First-principles data

Compound & Symmetry & Case & experiment & Theory & Remark & Result \\
\hline
CoPbLiF$_{6}$ & No. 150 & - & - & r²SCAN & - & net magnetic moment μ 0.15 μB/atom \\
ordered Sc$_{0.25}$Ga$_{0.25}$Al$_{0.5}$N & No. 6 & under biaxial strain of -0.8% in the (001) plane & - & PBE & doubtful & directional harmonic mean hole mass ⟨1/m$_{h}$*⟩⁻¹ 1.450 m₀ \\
Zr$_{2}$PbSrO$_{6}$ & No. 25 & - & - & MACE-MPA-0 (machine-learned potential) & - & volume per atom 15.1 Å3/atom \\
ordered Hg$_{0.5}$Zn$_{0.5}$Te & No. 156 & under biaxial strain of -1.5% in the (0001) plane & - & PET-OMAD-S (machine-learned potential) & - & total energy per atom referenced to zero strain 3.728 meV atom⁻¹; average in-plane stress (tensile positive) -1.287 GPa \\
GaIn$_{2}$As$_{3}$ & No. 44 & with the lattice vectors of In$_{2}$GaSb$_{3}$ & - & HSEsol & - & calculated band gap 0.00 eV \\
ordered Sn$_{0.25}$Ge$_{0.75}$ & No. 156 & - & - & revPBE+D3(BJ) & - & density of states within about 0.2 eV of the Fermi energy 0.067 states/eV per atom \\
ordered Ba$_{2}$ZnAs$_{0.5}$P$_{0.5}$Bi & No. 8 & under biaxial strain of -1.5% in the (001) plane & - & PBE & - & electron effective mass 0.42 m₀ \\
ordered AlP$_{0.5}$As$_{0.5}$ & No. 156 & - & - & LDA & - & a-axis lattice constant 3.911 Å; cell length c 19.15 Å; mass per unit volume 3.139 g/cm³; mean nearest-neighbour distance 2.381 Å; shortest interatomic distance involving Al 2.354 Å \\
ordered In$_{0.8}$Ga$_{0.2}$P & No. 44 & +1.5% uniaxial deformation along [001] & - & PBE & - & electron effective mass 0.04 m₀ \\
SnTi$_{2}$O$_{6}$ & No. 21 & - & - & PBE & doubtful & electron effective mass 1.50 m₀ \\
ordered Ga$_{0.5}$Al$_{0.5}$N & No. 156 & under biaxial strain of +0.75% in the (0001) plane & - & MACE-MPA-0+D3(BJ) (machine-learned potential) & - & volume per atom 11.1 Å3/atom \\
AlAgCoTi & No. 99 & -3.6% equibiaxial strain in (001), other strain components zero & - & MACE-MPA-0 (machine-learned potential) & - & total energy per atom referenced to zero strain 35.41 meV atom⁻¹; average in-plane stress (tensile positive) -11.96 GPa \\
ZrCaO$_{3}$ & No. 140 & - & ZrCaO3 (Pm-3m): volume = 12.99 Å³/atom (diffraction) & rigid-ion Morse (force field) & - & volume per atom 13.4 Å3/atom \\
CoMgO$_{2}$ & No. 166 & - & - & PBE & - & net magnetic moment μ 0.75 μB/atom \\
Mo2S3Se & P-6m2 & - & - & optB88-vdW & - & volume per atom 19.0 Å3/atom \\
SrZn2Sb2 & P-3m1 & - & volume = 27.06 Å³/atom (diffraction) & RPBE+SOC & - & volume per atom 29.0 Å3/atom \\